First-principles data

formula, space group, case, experiment, theory, remark, result
Pd2InHf, P4/mmm, -, -, DFT-LDA, -, density of states within about 0.2 eV of the Fermi level 0.521 states/eV per atom; mean Fermi velocity 4.149 10⁵ m/s
SrLa, P-6m2, cell parameters taken from CaLa, -, DFT (PBEsol), -, "resistivity times mean free path, ρλ (in the basal plane) 15.27 10⁻¹⁶ Ω m²; resistivity times mean free path, ρλ (along c) 12.20 10⁻¹⁶ Ω m²"
Y3Rh2Ag, P4/mmm, -, -, SOGGA, without LO-TO splitting, highest zone-center phonon frequency 193 cm⁻¹
ordered Ta0.5Nb0.5WB, Pm, -, -, r2SCAN meta-GGA, -, density of states within about 0.4 eV of the Fermi level 0.353 states/eV per atom; highest zone-centre vibration of the computed cell 743.6 cm⁻¹
ordered BaZn0.5Cd1.5Ge2, C222, cell parameters taken from Ba2MgCd3Ge4, -, r2SCAN meta-GGA, -, calculated band gap 0.00 eV
GaN, P4_2/mnm, -, GaN (P63mc): volume 11.52 Å³/atom (diffraction), HSE06 hybrid DFT, -, volume 11.9 Å³ per atom
Co5Pd, P-3m1, at a pressure of 10 GPa, -, CHGNet 0.3.0 (machine-learned potential), -, lowest optical phonon at the zone centre (negative if imaginary) 52.64 cm⁻¹
Na3LuF6, R3, -, -, HSE06 hybrid DFT, -, formation energy -3.40 eV per atom